Simulation summary

According to PBE, Ga2AlSb3 in Imm2 (+1.2% biaxial strain in the (001) plane) has a mean atomic volume of 30 Å^3/atom.

At the PBEsol level, Mn3GaN in Pm-3m (spins ferromagnetic) shows a cell parameter a of 3.723 Å, a density of 7.997 g/cc and a mean NN distance of 2.016 Å. Measurements on Mn3GaN (cubic antiperovskite, Pm-3m) find a = 3.922 Å (powder, 198 K, high-energy X-ray PDF refinement).

At the EAM (force field) level, Mg3Al4 in C2/m (+2% biaxial strain in the (001) plane, other dimensions held) (remark: doubtful: it relaxed to a cell whose proportions differ from the given one's by over 8%) shows a total energy per atom referenced to zero strain of 4.650 meV/atom and a mean biaxial stress (tension positive) of 1.899 GPa.

At the GW (G0W0@PBE) level, BeSc2P2S in P-6m2 shows a calculated smallest direct gap of 1.951 eV.

According to PBEsol, a freestanding sheet of SnSe has an ionization energy of 4.1 eV.

According to PET-OMat-S (machine-learned potential), Ni3Zn3Ge2 in Pm (+1.5% biaxial strain in the (001) plane) has a total energy per atom referenced to zero strain of 2.912 meV/atom and a mean biaxial stress (tension positive) of 2.411 GPa.

At the PBE level, Sr2HfGeO6 in Fm-3m shows a mean atomic volume of 13 Å^3/atom.

At the GFN1-xTB (tight binding) level, SiGe in Pmna (+1.5% shear strain between [100] and [010]) shows a lowest zone-center optical phonon frequency (negative if imaginary) of 64.33 cm-1.